| Compound | Symmetry | Case | measured | Functional | Result |
|---|---|---|---|---|---|
| CsRbO2 | P-62m | - | - | PBEsol, with the gap widened to HSE06's | electronic dielectric constant with a scissor shift to the HSE06 band gap 2.8; static dielectric constant ε0 with a scissor correction to the HSE06 gap 8.9 |
| GdLa2Si2 | P4/mbm | (211) face | - | r²SCAN | E_vac − EF 3.04 eV |
| defect chalcopyrite cadmium indium telluride | I-4 | - | smallest direct gap = 1.25 eV, band gap = 1.27 eV (optical absorption) | HSE | calculated smallest direct gap 1.67 eV; calculated electronic band gap Eg with SOC included 1.36 eV |
| MoTi3C3 | Cmcm | - | - | r²SCAN | phonon-limited electrical resistivity at 300 K in the lowest-resistivity direction 31.23 μΩ·cm |
| KGeON | Pca21 | - | - | r²SCAN | ΔEf -1.17 eV per atom |
| LaBN2 | P-1 | - | - | r²SCAN | G 60 GPa; Young's modulus E 156 GPa |
| CrNb4Si3 | I4/mcm | (301) face, nonmagnetic calculation | - | GGA-PBEsol | surface energy per unit area 2.77 J/m^2 |
| CsSbO3 | Fd-3m | - | - | HSE | calculated smallest direct gap 1.94 eV |